Simulation summary

When Ge3C (space group R3m) (-2.25% uniaxial strain along [11-20], other dimensions held) is calculated with DFT-r2SCAN (remark: doubtful), the resistivity at 300 K is 59.3 μΩ cm. When Pb4SSe2Te (space group P2/m) (+1.6% biaxial strain in the (001) plane) is calculated with BEEF-vdW, the energy relative to the unstrained cell is 3.088 meV/atom and the mean in-plane stress, positive in tension is 0.984 GPa. When Ga2Al2SiO8 (space group C2/m, No. 12) is calculated with MACE-MPA-0 (machine-learned potential), the shear modulus (Hill average) is 97.38 GPa, the Young's modulus (Hill average) is 245.9 GPa, the highest zone-centre vibration of the computed cell is 828.5 cm⁻¹, the energy of mixing from Al4SiO8 and Ga4SiO8 in the C2/m structure is -8.937 meV/atom, the Poisson's ratio (Hill average) is 0.263 and the longitudinal speed of sound in a polycrystal is 8.313 km/s. We ran DFT-PBEsol on Heusler AlCo2Ti (+2% uniaxial strain along [110]) and found that its density of states within about 0.2 eV of the Fermi level is 0.497 states/eV per atom, its mean Fermi velocity is 2.905 10⁵ m/s, its spin polarisation near the Fermi level is 57.49 %, its largest spin moment on one atom is 0.577 μB, its energy relative to the unstrained cell is 4.018 meV/atom and its uniaxial stress, positive in tension is 5.435 GPa. In the lab, unstrained AlCo2Ti (Fm-3m) shows an ordered moment of 0.35 μB (for Co). We ran DFT-PBEsol on NbYS4 (space group P2/c, No. 13) (remark: doubtful) and found that its mean electronic relative permittivity is 12.35 and its long-wavelength refractive index (mean over directions) is 3.515. We ran DFT-r2SCAN on ordered ZnSe0.5Te0.5 (space group P-4m2, No. 115) and found that its calculated smallest direct gap is 1.477 eV. Experiment gives ZnSe0.5Te0.5 (alloy, F-43m) a band gap of 2.12 eV. We ran MACE-MPA-0 (machine-learned potential) on Rh5Ta3 (space group Cmmm, No. 65) (+0.8% biaxial strain in the (001) plane) (remark: without LO-TO splitting) and found that its top optical phonon is 192 cm⁻¹. When La6AsP3Se2 (space group C2, No. 5) (+1.6% biaxial strain in the (100) plane) is calculated with DFT-r2SCAN (remark: without LO-TO splitting), the top optical phonon is 253 cm⁻¹. We ran DFT-HSE06 on CoLuH6 (space group R-3m, No. 166) and found that its calculated smallest direct gap is 3.338 eV. We ran DFT-PBEsol on AlGa3PSb3 (space group Amm2, No. 38) (on the lattice of Ga3AlPAs3) (remark: without LO-TO splitting) and found that its top optical phonon is 435 cm⁻¹. When GaFe5 (space group C2/m, No. 12) (+0.8% uniaxial strain along [010]) is calculated with PET-OMat-S (machine-learned potential), the energy relative to the unstrained cell is 0.441 meV/atom and the uniaxial stress, positive in tension is 1.487 GPa. When InAgSiSe4 (space group I-4, No. 82) is calculated with r²SCAN+SOC, the volume is 26.1 Å³ per atom. When Ti2ScSi2 (space group P4/mbm, No. 127) is calculated with DFT (LDA), the density of states within about 0.2 eV of the Fermi level is 1.000 states/eV per atom. We ran DFT (LDA) on Hg2GePbBi4 (space group I-4, No. 82) and found that its density of states within about 0.2 eV of the Fermi level is 0.250 states/eV per atom. When stannite-type ZnCu2GeSe4 (-1% biaxial strain in the (001) plane) is calculated with DFT-HSE06, the calculated smallest direct gap is 0.910 eV, the energy relative to the unstrained cell is 1.147 meV/atom and the mean in-plane stress, positive in tension is -0.838 GPa. Experiment gives unstrained ZnCu2GeSe4 (I-4) a band gap of 1.38 eV (powder, diffuse reflectance). We ran DFT-r2SCAN on LuInV2O8 (space group I-4) and found that its mean electronic relative permittivity is 5.086, its long-wavelength refractive index (mean over directions) is 2.255 and its birefringence (extraordinary less ordinary index) is -0.127.